r²SCAN run on orthorhombic barium disilicide in Pnma, #62, +2.4% biaxial strain in the (100) plane finished: lattice parameter a = 8.863 Å, length of lattice vector b = 6.911 Å, lattice constant c = 11.87 Å, D_calc = 3.535 g/cm³, average nearest-neighbor distance ⟨dNN⟩ = 2.734 Å, minimum first-shell coordination distance d_min of Si = 2.392 Å; vs measured: BaSi2 (Pnma): a = 8.92, b = 6.75, c = 11.57 Å (diffraction, on the paper's own axes); unstrained BaSi2 (orthorhombic BaSi2 type, Pnma): density = 3.68 g/cm³
r²SCAN run on ordered Hf₀.₂₅Zr₀.₂₅Ti₀.₅Si₂ in Pm, #6, +1.6% biaxial strain in the (100) plane finished: lattice parameter a = 7.150 Å, length of lattice vector b = 3.666 Å, lattice constant c = 7.440 Å, D_calc = 5.182 g/cm³, average nearest-neighbor distance ⟨dNN⟩ = 2.537 Å, minimum first-shell coordination distance d_min of Zr = 2.706 Å
r²SCAN run on zirconium zinc antimonide (Zr₆ZnSb₂) in P6̄2m, #189, at 2 GPa finished: lattice parameter a = 7.664 Å, lattice constant c = 3.822 Å, D_calc = 7.313 g/cm³, average nearest-neighbor distance ⟨dNN⟩ = 2.850 Å, minimum first-shell coordination distance d_min of Zr = 2.674 Å, longest Zr–X distance (X = first-shell neighbor) = 3.309 Å
GGA-PBEsol run on Cu1 Np1 O1 P1 in P4/nmm, #129 finished: lattice parameter a = 3.718 Å, lattice constant c = 8.058 Å, D_calc = 10.36 g/cm³, average nearest-neighbor distance ⟨dNN⟩ = 2.303 Å; vs measured: a = 3.773, c = 8.189 Å (100 K, diffraction)